DFT results

monoclinic HfO2 / r²SCANh / volume: 11 Å³/atom [experiment: volume = 11.53 Å³/atom (diffraction)]
TaMn2Pd9 (I4/mmm) / DFT (r2SCAN) / site magnetic moment (max.): 4.19 Bohr magnetons / μ_0M: 0.00 T / Fermi-level spin polarization magnitude: 0.00 % / min(E_non-FM) − E_FM: -17 meV per magnetic atom
CaIrB (Cmce) / DFT (r2SCAN) / ρ: 7.49 g cm⁻³ / signed distance to the hull of all other phases (positive above): 16 meV atom⁻¹ / crystal binding energy relative to isolated atoms: 5.77 eV/atom / DOS at the Fermi level: 0.29 per eV per atom
pyrochlore Lu2Ti2O7 / DFT (r2SCAN) / maximum zone-center phonon frequency without the nonanalytic correction: 802 1/cm / frequency of the most intense Raman mode in the 120–400 cm⁻¹ range: 305 1/cm / scattering efficiency S of the strongest band at Raman shifts from 120 to 400 cm⁻¹: 690.6 10⁻⁹ per cm and steradian / Raman area ratio A_peak/A_total (strongest peak within 120–400 cm⁻¹ over full spectrum): 59 % / Raman efficiency summed over all non-longitudinal modes between 120 and 400 cm⁻¹: 828.4 10⁻⁹ per cm and steradian
Sr3Ga2P4 (Pnnm) / TASK / theoretical E_g^dir − E_g (TASK): 0.00 eV
SnTaS2 (P6_3/mmc) / DFT (r2SCAN) / volume: 21 Å³/atom [experiment: volume = 20.49 Å³/atom (diffraction)]
TaNb4Sb2 (I4/mmm) / r²SCAN+rVV10 / net spin moment: 0.0 μB/atom
3R-NbS2, wavelength: 633, thickness: 10 / DFT (r2SCAN) / smallest principal plasma frequency ħω_p: 0.55 eV / plasma frequency anisotropy ω_p,mid/ω_p,max along the principal axes: 1 / width of the transparency window above the lowest plasmon: 0.42 eV / reflectivity at 633 nm: 25 % / negative of the ratio of the real to the imaginary part of the permittivity at 633 nm: 0.00 / L* value: 59